Calculated properties

| formula | space group | system | measured | method | remark | result |
|---|---|---|---|---|---|---|
| CaSrNF | R3m | - | - | r²SCAN | - | calculated minimum direct band gap 2.219 eV |
| In2NAs | R3m | - | - | GGA-PBEsol | without LO-TO splitting | top zone-centre optical mode 468 cm^-1 |
| Ba2HfS4 | I4/mmm | - | - | PET-OMat-S (machine-learned potential) | - | volume 28 Å³/atom |
| InGaAl2N4 | P3m1 | - | - | GGA-PBEsol | - | volume 12 Å³/atom |
| Mg2ZnO3 | I4/mmm | +0.8% biaxial strain in the (001) plane | - | rigid-ion Morse (force field) | - | volume 9 Å³/atom |
| ordered Ta0.4Nb0.6N | P-6m2 | -0.8% biaxial strain in the (0001) plane | - | GGA-PBEsol | - | lattice strain Δd/d_0 of the (0001) planes 0.308 % |
| ordered Mg0.5Zn0.5O | Pm | - | Mg0.5Zn0.5O (alloy, P63mc): band gap 4.5 eV (film) | HSEsol | - | calculated band gap 3.4 eV |
| Zn4ZrP2Bi2 | P4/mmm | - | - | GGA-PBEsol | - | mass density 6.993 g/cm3; average nearest-neighbor distance 2.522 angstrom; unit-cell parameter a 4.062 angstrom; c-axis length 11.98 angstrom; mean first-shell distance ⟨R⟩ for the Bi site 2.907 angstrom |
| Hg2PbS2Se | I-4m2 | - | - | GGA-PBEsol | - | formation energy per atom -0.2 eV/atom |
| BaSrAl7Ge | P4mm | +3% biaxial strain in the (001) plane | - | GGA-PBE | - | DOS within ~0.2 eV of E_F 0.350 states/eV per atom; total energy per atom referenced to zero strain 10.43 meV/atom; ⟨σ_∥⟩ (tension positive) 2.385 GPa |
| WPdGe | P-62m | - | - | DFT-LDA | doubtful: it includes the strain energy of another functional's geometry | formation energy per atom 0.1 eV/atom |
| alpha-silicon nitride | P31c | - | optical gap 5.6 eV (powder, diffuse reflectance edge) | HSEsol | - | calculated band gap 6.0 eV |